DFT results

MS2 run on zinc-blende SiGe (remark: doubtful: it includes the strain energy of another functional's geometry) finished: energy relative to the Cm phase = 18.34 meV per atom
DFT-PBEsol run on Ag1 Cu1 O6 Ta2 (R32, no. 155) finished: volume = 11.4 A^3/atom
DFT (r2SCAN) run on GeSi3 (P3m1) finished: calculated band gap = 0.58 eV
optB86b-vdW run on WMo3S8 (Imm2) (remark: doubtful: it includes the strain energy of another functional's geometry) finished: formation energy from the elements = -1.04 eV/atom
DFT (r2SCAN) run on B1 Ba3 O7 P1 (P63mc, no. 186) finished: average electron effective mass = 0.67 m_0
DFT (r2SCAN) run on LiPt2Sn (P63/mmc), +1.5% biaxial strain in the (0001) plane finished: length of lattice vector a = 4.533 Å, lattice parameter c = 8.036 Å, calculated density = 11.98 g/cm^3, mean distance to the closest neighbouring atom = 2.660 Å, minimum first-shell distance around Li = 2.648 Å, maximum first-shell bond length around lithium = 3.299 Å
PET-MAD-S 1.6 (machine-learned potential) run on Hg5STe4 (I4/mmm) finished: B0 = 50 GPa
PET-OMat-S+D3(BJ) (machine-learned potential) run on scandium oxide chloride (P4/nmm, no. 129) (remark: doubtful: it relaxed to a cell whose proportions differ from the given one's by over 8%) finished: lowest optical-branch frequency at the BZ center (negative for an imaginary mode) = 38.80 cm-1
DFT-PBEsol run on Ga1 In1 P2 (P3m1, no. 156), -1% uniaxial strain along [0001] finished: average transverse strain = 0.218 %
DFT (LDA) run on VNbS4 (P-6m2), -2.4% biaxial strain in the (0001) plane finished: magnetization M = 0.04 μB per atom
PBE0@PBE run on fluorite magnesium difluoride (remark: doubtful: the differences between the cells may be largely numerical noise or rounding) finished: calculated band gap = 9.19 eV [experimental value: MgF2 (P42/mnm): band gap = 12.4 eV (reflectance)]
RPBE run on rhombohedral BiAlO3 (R3c), -1% biaxial strain in the (0001) plane finished: direction-averaged hole mass mh (harmonic mean) = 1.465 m_0
rev-vdW-DF2 run on Pt1 S2 Se4 Ti2 (P3m1, no. 156), on the lattice of Sn2PtS2Se4 (remark: doubtful) finished: density of states within about 0.2 eV of the Fermi energy = 0.283 states/eV per atom
r2SCAN+rVV10 run on CoAg (P-6m2), -3.6% uniaxial strain along [1-100] finished: density of states within about 0.2 eV of the Fermi energy = 0.504 states/eV per atom, Fermi-surface average of vF = 5.583 10⁵ m/s, spin polarization near EF = -48.37 %, maximum local spin moment = 1.995 μB
DFT-PBEsol run on Sn2Zn3SeTe4 (Cm) finished: volume = 28.9 A^3/atom
DFT (LDA) run on moncheite (platinum ditelluride), at 4.5 GPa finished: density of states within about 0.2 eV of the Fermi energy = 0.408 states/eV per atom, Drude plasma energy ħω_p averaged over directions = 5.515 eV, Drude plasma frequency for light polarized in the basal plane = 5.760 eV, ħω_p,c = 4.990 eV, ρ0λ averaged over transport directions = 14.15 10⁻¹⁶ Ω m², in-plane ρ0 × λ (⊥ c) = 13.45 10⁻¹⁶ Ω m² [experimental value: PtTe2 (P-3m1): plasma energy = 3.43 eV (in the basal plane, at 10 K, from infrared reflectivity, on a single crystal); PtTe2 (P-3m1) at ambient pressure: plasma energy = 3.43 eV (in the basal plane, 10 K, Drude-Lorentz fit to infrared conductivity)]